First-principles data

We ran PBEsol on Si: silicon with 1 N and 2 O added, and 2 Si removed, in charge state −1, structure 701d43 and found that its energy change from the start is 0.04 eV.
When tetragonal TiSn$_{2}$O$_{4}$ (titanium tin oxide) (P4$_{2}$/mbc, #135) is calculated with r2SCAN, the ρ is 5.38 g/cm^3, the ΔE vs. competing phases is 22 meV/atom and the cohesive energy E$_{c}$ is 5.43 eV atom⁻¹.
When CuGaO$_{2}$ (dopant: Mg, doping density: 10^19.65/cm³, growth: 600 °C at anion share 0.6 and Cu share 1) is calculated with r²SCAN (remark: an upper limit), the log10 of the compensating charge concentration in cm⁻³ is 12.
When rhombohedral RbBiF$_{6}$ (rubidium hexafluorobismuthate) (R$\bar{3}$, #148) is calculated with r²SCAN+rVV10, the cell volume per atom is 15.9 Å3/atom. Experimentally, it has a volume of 16.93 Å³/atom (diffraction).
We ran r²SCAN+rVV10 on 2H-TaTe2 (P63/mmc) and found that its ρ is 8.74 g/cm^3 and its DOS at the Fermi level is 0.429 per eV per atom. When TaTe2 (phase not stated) is measured, the density is 9.4 g/cm³ (monoclinic).
We ran r2SCAN on tetragonal UNiGa$_{5}$ intermetallic (P4/mmm, #123) and found that its largest local moment is 2.15 μ_B, its net magnetization is 0.00 T, its absolute spin polarisation at the Fermi level is 0.0 % and its energy by which FM order is favored over the best competing order is -117 meV per magnetic atom.
We ran r²SCAN+rVV10 on tetragonal TiO(SeO$_{4}$) (P4/n, #85) and found that its magnetic moment per atom is 0.00 μB per atom.
When orthorhombic YHf$_{4}$Bi intermetallic (Cmcm, #63) is calculated with r2SCAN, the ρ is 11.38 g/cm^3, the ΔE vs. competing phases is 65 meV/atom, the cohesive energy E$_{c}$ is 5.62 eV atom⁻¹ and the DOS at the Fermi level is 0.95 per eV per atom.